Computed values

Task: estimate the RPBE result for the (011) surface of Pd2GaGe in P21/m (slab: large).
Answer: ΔE_H (RPBE) -0.02 eV, RPBE Ead(CO) -0.49 eV and RPBE adsorption energy of H relative to that of CO 0.47 eV

Task: estimate the DFT (r2SCAN) result for KSc3Zr2S6 in R-3m.
Answer: atomic volume 19.5 Å^3/atom

Q: What does DFT (r2SCAN) give for ThZrMn18Co20 in I4/m?
A: The K0 is 186 GPa.

Task: estimate the r2SCAN+rVV10 result for (CO2)5(BCl3) in P1.
Answer: elastic shear modulus 2 GPa and E-modulus 7 GPa

Q: What does hybrid DFT (HSE06) give for Si4O7Te in P-62c?
A: The calculated band gap is 3.78 eV.

Q: What does r2SCAN+rVV10 give for Cs4Bi2S in C2/m?
A: The atomic volume is 43.9 Å^3/atom.

Q: What does DFT (r2SCAN) give for ZnIn2Se4 in Fd-3m?
A: The ε_elec from r2SCAN is 8.23.
Experiment gives ZnIn2Se4 (I-4) an electronic permittivity of 6.84 (film, nanostructure, transmittance and reflectance).

Q: What does r2SCAN+U give for VBO4 in P3_121?
A: The mass density is 2.94 g cm⁻³ and the energy above the convex hull of competing phases is 7 meV atom⁻¹.

Q: What does r2SCAN+U give for MgMn3Mo4O16 in C2/m?
A: The formation energy from the elements is -2.13 eV atom⁻¹.

Task: estimate the DFT (r2SCAN) result for Na2Pb2(SO4)3 in I2_13.
Answer: elastic shear modulus 20 GPa and E-modulus 52 GPa

Q: What does r2SCAN+rVV10 give for NaMg4Te4I in P2_13?
A: The atomic volume is 33.2 Å^3/atom.

Task: estimate the DFT (r2SCAN) result for L10 PtZn (101).
Answer: E_surf 1.47 J m⁻²